First-principles data

Crystal, Space group, Case, Theory, Remark, Result, experiment
Ga5PAs4, R3m, "+1.5% biaxial strain in the (0001) plane, other dimensions held", TPSS, -, m_e* 0.04 m0, -
Tl9Sb2AsS9, "P3m1, trigonal", +2% equibiaxial strain in (11-20), PET-OMAD-S (machine-learned potential), -, ΔE vs. the undeformed cell 2.352 meV/atom; average in-plane stress (σ_xx + σ_yy)/2 (tensile > 0) 0.682 GPa, -
SnSTe, "P-6m2, hexagonal", -, PBE+D3(BJ), -, calculated density 6.136 g/cm3; average nearest-neighbor distance 2.852 Å; lattice parameter a 3.614 Å; c-axis length 13.32 Å; average of the 6 shortest interatomic distances from the Sn site 2.852 Å, -
wurtzite aluminium antimonide, "P63mc, hexagonal", -, PBE, -, atomic volume 30.5 Å3/atom, AlSb (F-43m): volume = 28.86 Å³/atom (diffraction)
Li-Ga compound Li3Ga2, "R-3m, rhombohedral", -, r²SCAN, doubtful, atomic volume 14.8 Å3/atom, volume = 15.30 Å³/atom (diffraction)
Bi2O3, P-3m1, -, PET-OMAD-S (machine-learned potential), -, lowest optical-branch frequency at the BZ center (negative for an imaginary mode) 62.63 cm⁻¹, -
Cu2InAlTe4 (copper indium aluminum telluride), "I-4, tetragonal", "uniaxially strained by +2.4% along [110], zero transverse strain", PBEsol, -, calculated band gap E_g 0.42 eV, -
Sn2GeP4, P21/m, -, LAK, -, atomic volume 28.5 Å3/atom, -
disilicon dinitride oxide, "Cmc21, orthorhombic", -2% equibiaxial strain in (010), PBEsol, -, lowest optical-branch frequency at the BZ center (negative for an imaginary mode) 191.4 cm⁻¹, -
3C-SiC, F-43m, "+3% biaxial strain in the (110) plane, other dimensions held", PBEsol0, -, calculated band gap E_g 2.77 eV, "unstrained SiC (3C, F-43m): band gap = 2.39 eV (298 K)"
rock-salt aluminium nitride, -, -, PBE+rVV10L, -, incompressibility 255 GPa, bulk modulus = 221 GPa (rocksalt)
SnGeSi2O8, P3, at 6 GPa, HSE06@PBE, -, calculated minimum vertical band gap 4.952 eV, -
ordered Mg0.5Zn0.5O, "Pm, monoclinic", -2.25% equibiaxial strain in (001), rigid-ion Morse (force field), -, ΔE vs. the undeformed cell 4.731 meV/atom; average in-plane stress (σ_xx + σ_yy)/2 (tensile > 0) -2.755 GPa, -
Pb2WTeO8, I-4, -, r²SCAN, -, E_f -1.63 eV per atom, -
CdSiAsCl, "P3m1, trigonal", -, rev-vdW-DF2, -, atomic volume 25.7 Å3/atom, -
Sn3S4Se2, "P3m1, trigonal", -, MACE-MPA-0+D3(BJ) (machine-learned potential), -, incompressibility 35 GPa, -
mercury(II) sulfide, "P3121, trigonal", at p = 1 GPa, PBEsol, -, mean density of states in a window of roughly ±0.2 eV centred on E_F 0.381 states/eV per atom, -
BaSrRu2O6 (barium strontium ruthenium oxide), "Imm2, orthorhombic", +2.4% equibiaxial strain in (001), PBE, -, net spin moment 0.39 μB/atom, -
PbGeCO, "P3m1, trigonal", -, rev-vdW-DF2, -, atomic volume 16.3 Å3/atom, -
Na3TaNb2O9 (sodium tantalum niobium oxide), "P-3m1, trigonal", "(0001)-plane biaxial strain: +3%, cell clamped out of plane", PBE, doubtful, ΔE vs. the undeformed cell 27.22 meV/atom, -
MnZn3, P4/mmm, +1.5% biaxial strain in the (100) plane, revPBE, -, mean density of states in a window of roughly ±0.4 eV centred on E_F 0.442 states/eV per atom; largest on-site spin moment 3.142 μ_B, "unstrained MnZn3 (α): ordered moment = 2.5 μB (for Mn, neutron diffraction)"
Pb6S5Se, "C2/m, monoclinic", "(001)-plane biaxial strain: +3%, cell clamped out of plane", r²SCAN, -, calculated band gap E_g 0.70 eV, -
ZrHfPbBaO6, "Pmmm, orthorhombic", -, r²SCAN, doubtful, reciprocal of the direction-averaged inverse hole effective mass 1.659 m0, -
Al-Rh-Cu compound AlRhCu2, "P4/mmm, tetragonal", -, PBE, -, mean density of states in a window of roughly ±0.2 eV centred on E_F 0.256 states/eV per atom; average band velocity magnitude at E_F 6.373 10⁵ m/s, -
Cr2TiS4 (chromium titanium sulfide), "C2/m, monoclinic", -2% strain applied along the [001] axis, SevenNet-0 (machine-learned potential), -, atomic volume 16.9 Å3/atom, -
ordered MnSe0.25Te0.75, "P4mm, tetragonal", "(001)-plane biaxial strain: +1%, cell clamped out of plane", r²SCAN+rVV10, -, largest on-site spin moment 4.046 μ_B, -
Ta2Se5 (tantalum selenide), "Cmmm, orthorhombic", -, r²SCAN, -, E_f -0.48 eV per atom, -
ordered AlP0.875As0.125, "Cm, monoclinic", +1% equibiaxial strain in (010), HSE06@PBE, -, calculated minimum vertical band gap 1.190 eV, -
rhombohedral tetraboron carbide, "R-3m, rhombohedral", -, r²SCAN+SOC, -, atomic volume 7.4 Å3/atom, -
Sr2SeSO2, "Cc, monoclinic", +1% equibiaxial strain in (001), HSE06@PBE, -, calculated band gap E_g 2.40 eV, -
HfSi2O6, "C222, orthorhombic", lattice parameters set to GeSi2O6 values, PBE, -, average nearest-neighbor distance 1.629 Å; average of the 4 shortest interatomic distances from the Hf site 1.915 Å, -
Nb2CSi, "R-3m, rhombohedral", -, PBE, -, mean density of states in a window of roughly ±0.2 eV centred on E_F 0.681 states/eV per atom; average band velocity magnitude at E_F 4.689 10⁵ m/s, -